Calculated properties

HSE06@PBE gives a (101̄0)-oriented wurtzite MgTe surface (7.9 Å film) an electron affinity of 3.00 eV.
HSE06 predicts that a nanosheet of In₄Se₂TeS (remark: doubtful) has an electron affinity of 4.06 eV.
WC gives a (112̄0)-oriented rhombohedral AgInTe₂ surface (R3m, #160) (4.7 Å film) an electron affinity of 3.86 eV.
HSE06 gives a (001)-oriented rock-salt SnSe surface (8.9 Å film) an electron affinity of 3.64 eV. Experiment gives SnSe (orthorhombic (GeS-type, Pnma)) an electron affinity of 4.03 eV ((100) face, photoemission plus optical absorption).